First-principles data

Compound & Space group & Case & Theory & Remark & Result & measured \\
\hline
MgB2Cl8 & P-3m1 & - & PBEsol+D3(BJ) & doubtful & m_h* (harmonic average over directions) 2.901 mₑ & - \\
Ti3Mn3Sn2 & P-6m2 & - & GGA-PBE & - & mean atomic volume 16.0 Å^3/atom & - \\
In3Cu5O4 & Pm & at a pressure of 4 GPa & GGA-PBE & - & near-Fermi-level density of states (DOS, window half-width ≈ 0.4 eV) 0.180 states/eV per atom & - \\
Pb2CGe & R3m & - & RPBE+D3 & - & formation energy per atom 0.97 eV/atom & - \\
Sr2PbHfO6 & Fm-3m & - & r²SCAN & - & mean atomic volume 14.5 Å^3/atom & - \\
BiSbTe3 & R3m & at 8 GPa & r²SCAN & - & near-Fermi-level density of states (DOS, window half-width ≈ 0.2 eV) 0.476 states/eV per atom & - \\
Ga2AlAs2Sb & Cm & - & GGA-PBEsol & doubtful: it includes the strain energy of another functional's geometry & formation energy per atom -0.26 eV/atom & - \\
In6PNAs4 & Pmm2 & +2.4% biaxial strain in the (001) plane, other dimensions held & GFN1-xTB (tight binding) & - & strain energy 10.59 meV atom⁻¹; average in-plane stress (σ_xx + σ_yy)/2 (tensile > 0) 2.658 GPa & - \\
Mo2S3Se & P3m1 & - & GGA-PBE & - & m_h* (harmonic average over directions) 0.849 mₑ & - \\
BaSc2ZrS4 & C2/m & +1.5% (001) biaxial strain & WC & - & near-Fermi-level density of states (DOS, window half-width ≈ 0.2 eV) 0.439 states/eV per atom & - \\
CrI2 & - & sheet & GGA-PBE & doubtful & m_e* 1.07 mₑ & - \\
rock-salt PbS & - & - & GW (G0W0 from PBE) & - & computed bandgap 0.85 eV & band gap = 0.41 eV (cubic, 298 K) \\
TlGeI3 & R3m & uniaxially strained by +1.6% along [0001], zero transverse strain & r²SCAN & - & m_e* 0.35 mₑ & - \\
La2NiSi6 & Amm2 & - & PET-OMat-S (machine-learned potential) & - & mean atomic volume 19.6 Å^3/atom & - \\
RuCo2NiSi8 & P2/m & -0.5% (001) biaxial strain & GGA-PBEsol & - & a 6.614 Å; unit-cell parameter b 3.782 Å; cell parameter along the c axis 6.675 Å; density ρ 5.310 g cm⁻³; mean nearest-neighbour distance 2.303 Å; shortest Co–X distance (X in the first shell) 2.265 Å & - \\
marcasite-type RuP2 & Pnnm & +3% uniaxial strain along [100] & TPSS & - & computed bandgap 0.33 eV & unstrained RuP2 (Pnnm): optical gap = 0.8 eV (single crystal, 298 K, contains 0.85 wt% Sn from flux, optical absorption edge) \\
In2AlP2Sb & Imm2 & -3% (001) biaxial strain, out-of-plane dimension fixed & MACE-MPA-0 (machine-learned potential) & - & strain energy 22.95 meV atom⁻¹; average in-plane stress (σ_xx + σ_yy)/2 (tensile > 0) -4.838 GPa & - \\
ordered In0.375Ga0.375Al0.25As & P3m1 & -1.2% (0001) biaxial strain & GGA-PBE & - & mean atomic volume 25.4 Å^3/atom & - \\
ordered Mg0.5Cd0.5Te & P-4m2 & - & GGA-PBEsol & - & mean atomic volume 33.8 Å^3/atom & - \\
ordered Sn0.2Ge0.8S0.2Se0.8 & C2/m & +1.5% (001) biaxial strain, out-of-plane dimension fixed & GGA-PBEsol & - & mean nearest-neighbour distance 2.741 Å; shortest Sn–X distance (X in the first shell) 2.884 Å; largest Sn–ligand distance in the first coordination shell 2.939 Å & - \\
Mn2PdCdSb2 & R3m & - & PET-OMat-S (machine-learned potential) & not the ground state & C44 6.61 GPa & - \\
NaCuTa2O6 & R3 & at a pressure of 2 GPa & AM05 & - & m_h* (harmonic average over directions) 3.930 mₑ & - \\
FeCoMnNi & Pmmm & - & GGA-PBE & doubtful: it includes the strain energy of another functional's geometry & formation energy per atom 0.08 eV/atom & - \\
Sc2B3N5 & C2 & - & GGA-PBEsol & doubtful & m_e* 1.38 mₑ & - \\
TiCo2Ga & P4/mmm & - & MACE-MPA-0 (machine-learned potential) & without LO-TO splitting & highest phonon wavenumber at q = 0 (without LO–TO splitting) 255 cm-1 & - \\
C54 TiSi2 & Fddd & at a pressure of 3 GPa & LDA & - & near-Fermi-level density of states (DOS, window half-width ≈ 0.2 eV) 0.355 states/eV per atom & - \\
BeLa2Sb2Te & P-6m2 & - & GGA-PBE & doubtful & relative permittivity ε_r (electronic contribution, averaged over directions) 9.629; zero-frequency electronic refractive index (directional average) 3.103 & - \\
ordered SnZr0.5Ti0.5O3 & P4mm & at a pressure of 2 GPa & GGA-PBEsol & - & mean atomic volume 13.2 Å^3/atom & - \\
Ga3PAs2 & P3m1 & - & MACE-MPA-0 (machine-learned potential) & - & formation energy per atom -0.37 eV/atom & - \\
T2-MgAl2C2 & - & -2.4% (11-20) biaxial strain & GGA-PBEsol & doubtful & m_h* (harmonic average over directions) 0.623 mₑ & - \\
Y3SiN4Br & P-43m & - & GGA-PBE & - & computed bandgap 1.95 eV & - \\
tetragonal SrTiO3 & I4/mcm & +2% [001] uniaxial strain & PET-OMat-S (machine-learned potential) & - & mean atomic volume 12.3 Å^3/atom & unstrained SrTiO3 (I4/mcm): volume = 11.84 Å³/atom (diffraction) \\